Computed values

orthorhombic lanthanum scandate, -0.8% isotropic strain within the (001) plane by evGW0@PBEsol → calculated band gap 7.17 eV [experimental value: unstrained LaScO3 (Pnma): band gap 6.0 eV (onset of optical conductivity)]
AsC<sub>2</sub>Hf<sub>4</sub>Te in P-6m2 by SevenNet-l3i5 (machine-learned potential) → shear modulus (Hill average) 64.16 GPa, Young's modulus (Hill average) 170.6 GPa, elastic constant C11 252.6 GPa, elastic constant C12 118.1 GPa, elastic constant C13 129.7 GPa, elastic constant C33 238.9 GPa
HfN<sub>4</sub>NbZr<sub>2</sub> in Pmmm by DFT-LDA → density of states within about 0.2 eV of the Fermi level 0.324 states/eV per atom
Pt<sub>2</sub>S<sub>2</sub>Te<sub>4</sub>Zr in P3m1, 1.5 GPa by optB88-vdW → density of states within about 0.2 eV of the Fermi level 0.478 states/eV per atom